## intermetallic ZrTi4Ir (space group C2/m, monoclinic)
PET-OMat-S (machine-learned potential) results
mean atomic volume: 17.4 Å3/atom

## intermetallic NbAlCo2 (space group I-4m2, tetragonal)
MACE-MPA-0 (machine-learned potential) results
mean atomic volume: 13.2 Å3/atom

## intermetallic CoGa2 (space group I4/mmm, tetragonal)
r2SCAN results
mean atomic volume: 14.7 Å3/atom

## CdSbO3 (space group R3, rhombohedral)
SevenNet-l3i5 (machine-learned potential) results
mean atomic volume: 14.1 Å3/atom

## intermetallic MgLaZnIn (space group F-43m, cubic)
PBE0 results
mean atomic volume: 24.6 Å3/atom

## MoSnSe3Te (space group Pm, monoclinic)
r2SCAN+rVV10 results
mean atomic volume: 24.9 Å3/atom

## Pt3TiS3Te3Se2 (space group Cm, monoclinic)
r2SCAN+D3(BJ) results
mean atomic volume: 22.2 Å3/atom

## PbAt2 (space group Cmc21, orthorhombic)
BEEF-vdW results
mean atomic volume: 51.4 Å3/atom

## Mo4S2Te5Se (space group Pm, monoclinic)
rVV10 results
mean atomic volume: 24.0 Å3/atom

## intermetallic RuNi5 (space group Amm2, orthorhombic)
SevenNet-0 (machine-learned potential) results
mean atomic volume: 11.4 Å3/atom

## CmCl3 (space group P63/m, hexagonal)
HSE06 results
mean atomic volume: 25.2 Å3/atom

## InAlGa2As3Sb (space group Cm, monoclinic)
PBEsol results
mean atomic volume: 25.5 Å3/atom

## LaMo2Si2C (space group P4/mmm)
r2SCAN results
mean atomic volume: 16.4 Å3/atom

## Pd2CuPt3Rh3Ti3 (space group P-1, triclinic)
HISS+SOC results
mean atomic volume: 14.1 Å3/atom

## intermetallic Rh4Ni (space group R-3m, rhombohedral)
PBEsol results
mean atomic volume: 13.0 Å3/atom

## AlGa3S4F4 (space group P3m1)
r2SCAN+D3(BJ) results
mean atomic volume: 19.1 Å3/atom

## brookite TiO2 (space group Pbca)
r2SCAN results
mean atomic volume: 10.8 Å3/atom
expt.: volume = 10.72 Å³/atom (diffraction)

## Pb6Sn4S6Te3Se (space group Cm)
PET-MAD-S 1.6 (machine-learned potential) results
mean atomic volume: 28.8 Å3/atom

## Ti2Co3Cu3 (space group Fmmm)
r2SCAN results
mean atomic volume: 11.7 Å3/atom

## potassium bismuth selenide KBiSe2 (space group R3m, rhombohedral)
r2SCAN results
mean atomic volume: 30.8 Å3/atom
expt.: KBiSe2 (R-3m): volume = 30.22 Å³/atom (298 K, diffraction)

## intermetallic MnPt4Pd3 (space group I4/mmm, tetragonal)
PET-OMat-S (machine-learned potential) results
mean atomic volume: 15.3 Å3/atom

## Nb2MoGa2 (space group P4/mbm)
SevenNet-0 (machine-learned potential) results
mean atomic volume: 16.6 Å3/atom

## intermetallic Co12Cu3Pd (space group P-6m2, hexagonal)
PET-OMat-S (machine-learned potential) results
mean atomic volume: 11.3 Å3/atom

## In3SeF7 (space group P3m1, trigonal)
LDA results
mean atomic volume: 19.8 Å3/atom